First-principles data

Q: What does MACE-MPA-0 (machine-learned potential) give for Pb4ZnS4Te (I4/m)?
A: The volume is 27.0 Å^3/atom.

Task: estimate the HSE06 hybrid DFT result for Cr2BiTe6 (P-31m) (spins ferromagnetic).
Answer: largest local magnetic moment (spin contribution) 3.158 μ_B

Q: What does r2SCAN meta-GGA give for Sr2Au3AlPb4 (P-4m2)?
A: The density of states N(E) averaged over approximately EF ± 0.2 eV is 0.363 states/eV per atom.

Task: estimate the GW (G0W0@PBE) result for matlockite-type BiOBr (ε_biax = -3% in the (001) plane).
Answer: photon energy at which the absorption coefficient reaches 10 μm⁻¹ 5.007 eV, reflectance R at λ = 589 nm 17.20 %, refractive index at 589 nm 2.417, extinction coefficient κ (λ = 589 nm) 0.000, refractive index at 193 nm 3.129 and extinction coefficient κ (λ = 193 nm) 1.940
Experimentally, BiOBr (layered BiOBr, P4/nmm) has a refractive index of 2.2 (nanostructure, at 1550 nm, in the basal plane, spectral ellipsometry).

Q: What does CHGNet 0.3.0 (machine-learned potential) give for AgZnVO4 (I-4)?
A: The volume is 16.1 Å^3/atom.

Task: estimate the r2SCAN meta-GGA result for BaB2O4 (R3c) (-1% [0001] uniaxial strain).
Answer: unit-cell edge length a 12.59 angstrom, unit-cell parameter c 12.58 angstrom, crystal density 3.861 g/cm^3, mean nearest-neighbour distance 1.529 angstrom, shortest O–neighbor distance in the first coordination shell 1.318 angstrom and d_max from O to its first coordination shell 1.415 angstrom
In the lab, unstrained BaB2O4 (R3c) shows a = 12.581, c = 12.795 Å (323 K, diffraction). In the lab, unstrained BaB2O4 (β, R3c) shows a density of 3.849 g/cm³.

Task: estimate the PET-OMat-S (machine-learned potential) result for CaAuZn3 (I4mm).
Answer: volume 20.0 Å^3/atom

Q: What does HSEsol give for Na2Zn2AsP (P-4m2)?
A: The theoretical minimum direct band gap is 1.014 eV.

Q: What does MACE-MPA-0 (machine-learned potential) give for rhodochrosite (MnCO3) (-2% [0001] uniaxial strain)?
A: The strain energy is 1.422 meV atom⁻¹ and the tension-positive uniaxial stress is -2.067 GPa.

Task: estimate the GGA-PBEsol result for Rh3IrAl4 (P4/mmm).
Answer: elastic constant C33 338.8 GPa, elastic constant C44 122.6 GPa, Poisson's ratio (Voigt–Reuss–Hill average) 0.287, longitudinal wave velocity of the polycrystalline aggregate 6.184 km/s, transverse elastic wave velocity in the polycrystal 3.377 km/s and ΘD (elastic) 474.6 K

Q: What does rMGGAC give for SeS (P1) (+3% biaxial strain in the (001) plane) (remark: doubtful)?
A: The reciprocal of the direction-averaged inverse hole effective mass is 0.990 m_0.

Q: What does RS-DDH give for LuScCu2O2Se2 (P4mm) (-1.5% uniaxial strain along [110])?
A: The photon energy at which the absorption coefficient reaches 10 μm⁻¹ is 2.702 eV, the reflectance R at λ = 589 nm is 26.57 %, the refractive index at 589 nm is 3.127, the extinction coefficient κ (λ = 589 nm) is 0.015, the refractive index at 193 nm is 2.894 and the extinction coefficient κ (λ = 193 nm) is 1.814.